AuCl6Cs2Mn in I4/mmm; PBE; calculated smallest valence-to-conduction band separation at the same k-point 1.17 eV
Ni4TiGeO8 in F-43m; r²SCAN+U; net magnetization 0.00 Bohr magnetons per atom
NNiSr8 in P-3m1; r²SCAN; net magnetization 0.01 Bohr magnetons per atom
Gd2MoNO4 in P-1; PBE; maximum local magnetic moment 6.80 μ_B; saturation magnetisation μ_0M_s 0.00 T; energy advantage of parallel spin alignment over the best alternative arrangement -6 meV per magnetic atom
Ba2F6Zn in I4/mmm; HSE06; calculated smallest valence-to-conduction band separation at the same k-point 8.15 eV; D_calc 5.44 g/cm³; energy above the convex hull of competing phases 27 meV/atom
Ag2Br3Cs in Cmcm; r²SCAN+rVV10; rigidity modulus 5 GPa; elastic modulus 14 GPa
scheelite-type EuO4W; r²SCAN; formation energy from the elements -2.86 eV per atom
zircon-type LuO4P; HSE06; atomic volume 11.6 Å³/atom [experimental value: volume 11.44 Å³/atom (298 K, diffraction)]